First-principles data

Q: What does WC give for MnHgTe2 in #8 (lattice fixed to that of CdMnTe2)?
A: The magnetic moment is 0.0 μ_B/atom.

Q: What does vdW-DF-cx give for PbTiO3 in P4mm?
A: The theoretical E_g is 1.7 eV.

Q: What does LDA give for CdI2-type hafnium(IV) sulfide ((0001) plane strained biaxially by -1.5%)?
A: The cell volume per atom is 20 Å³/atom.

Q: What does PBEsol give for a free-standing 2D crystal of MoSSe (in-plane strain: +2%, biaxial)?
A: The strain energy E_s is 10.64 meV per atom and the average in-plane stress (tensile positive) is 2.930 N/m.

Q: What does PET-OMat-S (machine-learned potential) give for B8 FeO in P63/mmc (+3% uniaxial strain along [11-20]) (remark: doubtful: it relaxed to a cell whose proportions differ from the given one's by over 8%)?
A: The cell volume per atom is 11 Å³/atom.
In experiments on unstrained FeO (R-3m), the volume is 10.07 Å³/atom (8 K, diffraction).

Q: What does r2SCAN give for β-HGaO2 in Pmn21 (remark: doubtful: it includes the strain energy of another functional's geometry)?
A: The heat of formation is -1.7 eV atom⁻¹.
In experiments on HGaO2 (Pnma), the formation enthalpy is -705.1 kJ/mol (powder, from solubility measurements and heat-capacity entropy).

Task: estimate the PBE result for Ca2Li2SbAs in #25 (ε_[100] = -2.4%, uniaxial).
Answer: distance from Ca to its farthest first-shell neighbor 3.473 Å and ⟨ε_⊥⟩ 0.348 %

Q: What does r2SCAN give for copper indium disulfide in #156?
A: The cell volume per atom is 21 Å³/atom.
Experimentally, CuInS2 (I-42d) has a volume of 21.22 Å³/atom (diffraction).

Q: What does LAK give for HfMg2GeO6 in #146 (under 4 GPa pressure)?
A: The theoretical smallest valence-to-conduction band gap at the same k-point is 5.735 eV.

Task: estimate the r2SCAN result for Ga2Th in #191 (ε_biax = +1.5% in the (0001) plane, all other strains zero) (remark: without LO-TO splitting).
Answer: highest-frequency Γ mode without LO–TO splitting 247 cm^-1

Task: estimate the PBE result for LiKH2O2 in #38 (under 6 GPa pressure).
Answer: cell volume per atom 11 Å³/atom

Q: What does r2SCAN+rVV10 give for TiBaO2S in #123 (under 5 GPa pressure)?
A: The theoretical E_g is 0.8 eV.

Q: What does PBE+U give for Fe2SnBiO6 in R3?
A: The maximum site-projected spin moment is 4.250 μB.

Task: estimate the PBEsol result for Co6GeSi5 in #25 (ε_[001] = -2.25%, uniaxial).
Answer: near-Fermi-level density of states (DOS, window half-width ≈ 0.4 eV) 0.695 states/eV per atom, spin polarization near the Fermi level -6.38 %, maximum site-projected spin moment 0.430 μB, strain energy E_s 6.148 meV per atom and stress along the uniaxial loading direction (positive for tension) -8.072 GPa

Q: What does PET-OMAD-S (machine-learned potential) give for Sn3SeTe2 in #164 ((0001) plane strained biaxially by +2.4%)?
A: The strain energy E_s is 4.804 meV per atom and the average in-plane normal stress (+ tensile, − compressive) is 1.130 GPa.

Task: estimate the PBEsol result for VPd3 in Pm-3m (remark: not the ground state).
Answer: near-Fermi-level density of states (DOS, window half-width ≈ 0.2 eV) 1.142 states/eV per atom, average Fermi velocity 2.252 10⁵ m/s, spin polarization near the Fermi level 90.23 % and maximum site-projected spin moment 1.279 μB

Q: What does PBEsol give for ordered Hf0.25Zr0.75O2 in #25 ((010) plane strained biaxially by +2%)?
A: The cell volume per atom is 11 Å³/atom.

Task: estimate the PBEsol result for titanium(IV) oxide in #154 ((0001) plane strained biaxially by +1.5%).
Answer: lattice constant a 5.798 Å, unit cell dimension c 6.148 Å, density ρ 2.223 g/cc, average nearest-neighbor distance 1.812 Å, d_min(Ti–first shell) 1.812 Å and distance from Ti to its farthest first-shell neighbor 1.812 Å
Measurements on unstrained TiO2 (rutile, P42/mnm) find a density of 4.3 g/cm³ (298 K).

Q: What does revPBE give for BeZnSe2 in P3m1 (+1.5% shear strain between [0001] and [11-20])?
A: The strain energy E_s is 0.442 meV per atom and the shear stress is 0.406 GPa.

Q: What does PBE give for In3Lu in #221?
A: The bulk modulus is 55 GPa.

Task: estimate the PBE result for Pt2GeSi in Pmn21 (+3% biaxial strain in the (001) plane).
Answer: near-Fermi-level density of states (DOS, window half-width ≈ 0.2 eV) 0.272 states/eV per atom, strain energy E_s 18.10 meV per atom and average in-plane normal stress (+ tensile, − compressive) 5.609 GPa

Q: What does SevenNet-0+D3(BJ) (machine-learned potential) give for CSiO4 in P-6m2?
A: The softest optical mode frequency at q = 0 (negative if unstable) is -233.5 cm^-1.

Task: estimate the PBEsol result for InSc3Y3N7 in #160 ((0001) plane strained biaxially by -0.75%).
Answer: strain component in the direction normal to (0001) 0.401 %

Task: estimate the LDA result for CoPdMn2 in #47 (remark: not the ground state; doubtful).
Answer: lattice constant a 2.792 Å and lattice parameter b 4.071 Å

Task: estimate the r2SCAN+rVV10 result for PtAgRu3 in R3m.
Answer: near-Fermi-level density of states (DOS, window half-width ≈ 0.2 eV) 1.073 states/eV per atom

Task: estimate the PBE result for WMnF6 in #148 ((0001) plane strained biaxially by +0.8%).
Answer: magnetic moment 0.4 μ_B/atom

Task: estimate the SevenNet-0 (machine-learned potential) result for Sn2InLiO6 in #146.
Answer: modulus of rigidity (Hill average) 51.22 GPa, Young's modulus E in the Hill approximation 133.4 GPa, elastic tensor component C11 214.4 GPa, elastic tensor component C12 97.36 GPa, elastic tensor component C13 66.14 GPa and elastic tensor component C33 150.8 GPa

Task: estimate the SevenNet-0 (machine-learned potential) result for NiCu in Pm-3m.
Answer: heat of formation 0.1 eV atom⁻¹

Q: What does PET-OMat-S+D3(BJ) (machine-learned potential) give for BiSb3S2Te4 in #160 ((001) plane strained biaxially by -1.2%)?
A: The strain energy E_s is 1.559 meV per atom and the average in-plane normal stress (+ tensile, − compressive) is -0.692 GPa.

Q: What does LDA give for Sn4Ni3Co3S4 in #8 ((001) plane strained biaxially by +0.8%)?
A: The near-Fermi-level density of states (DOS, window half-width ≈ 0.4 eV) is 0.650 states/eV per atom.

Task: estimate the PBE result for TiV2NbO8 in C2/m (+0.5% biaxial strain in the (010) plane).
Answer: near-Fermi-level density of states (DOS, window half-width ≈ 0.4 eV) 0.475 states/eV per atom, spin polarization near the Fermi level 91.13 %, maximum site-projected spin moment 1.091 μB, strain energy E_s 0.579 meV per atom and average in-plane normal stress (+ tensile, − compressive) 1.731 GPa

Q: What does PBE give for lanthanum orthotantalate in #31?
A: The cell volume per atom is 25 Å³/atom.
Experimentally, LaTaO4 (Cmc21) has a volume of 13.61 Å³/atom (diffraction).